Within TPSS, orthorhombic Si₂CGe (Pmn2₁) (-0.75% biaxial strain in the (001) plane) is found to have an atomic volume of 14.8 Å^3/atom. Within PET-MAD-S 1.6 (machine-learned potential), cubic Ca₃AsCl₃ (Pm-3m) is found to have an atomic volume of 27.1 Å^3/atom. perovskite-type rubidium niobate (Amm2) was studied in DFT-r2SCAN, where its atomic volume equals 13.8 Å^3/atom. Experiment gives it a volume of 13.63 Å³/atom (300 K, diffraction). Within DFT-PBE, hexagonal Sr₃Co₈Al (P6₃/mmc) is found to have an atomic volume of 16.7 Å^3/atom. trigonal Be₃CS (P3m1) (-1.2% biaxial strain in the (0001) plane) was studied in PBE+D3(BJ), where its atomic volume equals 9.9 Å^3/atom. Within PET-MAD-S 1.6 (machine-learned potential), zincblende zirconium carbide is found to have an atomic volume of 16.4 Å^3/atom. Measurements on ZrC (Fm-3m) find a volume of 12.98 Å³/atom (298 K, diffraction). monoclinic TiVO₄ (Pc) (+0.5% uniaxial strain along [001]) was studied in DFT-PBE, where its atomic volume equals 10.4 Å^3/atom. Within DFT-PBEsol, orthorhombic Rb₂Se₃ (Cmc2₁) (-2.25% uniaxial strain along [010]) is found to have an atomic volume of 31.9 Å^3/atom. When unstrained Rb2Se3 (Cmc21) is measured, the volume is 34.02 Å³/atom (diffraction). orthorhombic CoNi₃Si₈ (Pmmm) (at 5 GPa) was studied in PET-OMat-S (machine-learned potential), where its atomic volume equals 12.7 Å^3/atom. Within PET-OMat-S (machine-learned potential), orthorhombic Ti₂PdPtGeSi (Pmm2) is found to have an atomic volume of 17.4 Å^3/atom. Within DFT-PBEsol, Ca2AuAs (Fm-3m) (+3% biaxial strain in the (110) plane) is found to have an atomic volume of 23.7 Å^3/atom. Within EAM (force field), tetragonal AgCu (P4/mmm) is found to have an atomic volume of 14.6 Å^3/atom. Within GFN1-xTB (tight binding), Ga4P3Bi (Amm2) is found to have an atomic volume of 25.9 Å^3/atom. Within PET-OMat-S (machine-learned potential), orthorhombic Mg₁₄SnSb (Amm2) (-0.8% biaxial strain in the (001) plane) is found to have an atomic volume of 22.9 Å^3/atom. Within PET-MAD-S 1.6 (machine-learned potential), hexagonal LaRu₃Si₂ (P6/mmm) (+3% biaxial strain in the (0001) plane) is found to have an atomic volume of 16.6 Å^3/atom. In experiments on unstrained LaRu3Si2 (P63/m), the volume is 16.55 Å³/atom (diffraction). Within Stillinger-Weber (force field), Cd2Hg3S3Se2 (R3m) is found to have an atomic volume of 26.2 Å^3/atom. Li2TaNbO6 (R-3) (-1.5% uniaxial strain along [11-20]) was studied in DFT-PBE, where its atomic volume equals 10.8 Å^3/atom. trigonal Pt₂Al₃ (P-3m1) (at 4 GPa) was studied in MEAM (force field), where its atomic volume equals 15.9 Å^3/atom. Within WC, zinc-blende AlP (F-43m) (at 6 GPa) is found to have an atomic volume of 19.5 Å^3/atom. Within PBE+U, Na3AgFeO3 (Cc) is found to have an atomic volume of 16.1 Å^3/atom. Within PET-OMAD-S (machine-learned potential), tetragonal MoWO₅ (I4mm) is found to have an atomic volume of 17.5 Å^3/atom. Within DFT (LDA), monoclinic Sc₂GaAlO₆ (Cm) is found to have an atomic volume of 10.6 Å^3/atom. dolomite-type CaB₂SnO₆ (-1% biaxial strain in the (10-10) plane) was studied in DFT-PBE, where its atomic volume equals 11.3 Å^3/atom. Experiment gives unstrained CaB2SnO6 (R-3) a volume of 10.96 Å³/atom (diffraction). Within SevenNet-l3i5 (machine-learned potential), tetragonal Zr₂Al (I4/mcm) (+1% biaxial strain in the (001) plane) is found to have an atomic volume of 21.3 Å^3/atom.